- Li$_{3}$AuO$_{3}$ (#136): DFT (r2SCAN) K$_{0}$ 82 GPa
- VCo$_{4}$Be$_{3}$ (#123): DFT (r2SCAN) theoretical energy gap 0.00 eV
- Li$_{4}$TiO$_{4}$ (#63): r2SCAN+rVV10 static ε$_{r}$ 7.5
- Li2Ca2Sn3 (Cmcm): DFT (r2SCAN) E$_{f}$ -0.56 eV/atom
- Fe$_{8}$Co(301) (#139): DFT (r2SCAN) surface energy γ 2.58 J m⁻²
- SrAu$_{2}$O$_{4}$ (#88): DFT (r2SCAN) atomic volume 14.0 A^3/atom; vs expt.: volume = 13.88 Å³/atom (diffraction)
- AgAlTe2 (I-42d), temperature: 600, bands: hse06, carriers: electrons, doping: 19: phonons at Γ and the response to a field (r2SCAN) static dielectric constant ε$_{s}$ (AMSET input) 9.5, effective polar phonon energy 27 meV
- Cu$_{2}$Te$_{3}$(111) (#12): r2SCAN+rVV10 electron work function 4.83 eV
- CaO$_{3}$ (#41): DFT (r2SCAN) E$_{f}$ -1.54 eV/atom
- LiHf2N3 (Cmcm): hybrid DFT (HSE06) theoretical energy gap 1.54 eV
- NiGeTeO$_{6}$ (#102), gap: HSE06, wavelength: 413, thickness: 200: r2SCAN+U with independent particles and HSE06's gap spread in the absorption edge across light polarizations 0.42 eV, absorption coefficient at 413 nm 0.11 per μm, theoretical maximum solar cell efficiency for a film 200 nm thick 1.1 %, ε$_{∞}$ (IPA) 4.10
- Ca$_{2}$CdAs$_{2}$ (#36): DFT (r2SCAN) atomic volume 25.5 A^3/atom; vs expt.: volume = 25.44 Å³/atom (296 K, diffraction)
- ErAgS$_{2}$ (#109): the Bethe-Salpeter equation for an X-ray absorption spectrum (on r2SCAN's bands) (remark: at one of S's 2 sites) S K-edge XANES first-peak cross section (BSE) 0.19 Mb
- chalcopyrite AgInS2 (I-42d), temperature: 600, bands: hse06, doping: 19: Boltzmann transport with scattering in proportion to the density of states (r2SCAN's bands fitted to HSE06's, with spin-orbit coupling) Seebeck coefficient at 600 K and an electron concentration of 10¹⁹ cm⁻³ (scattering rate proportional to the DOS) -123 μV K⁻¹, p-type Seebeck coefficient S (10¹⁹ cm⁻³, 600 K, DOS-proportional scattering) 322 μV K⁻¹
- BaMg$_{2}$O$_{3}$ (#12): DFT (r2SCAN) theoretical density 4.12 g/cm^3, energy relative to the most stable decomposition products 156 meV atom⁻¹, cohesive energy per atom 5.08 eV/atom
- Rh$_{2}$Cu(01$\bar{1}$2) (#164): DFT (r2SCAN) electron work function 4.73 eV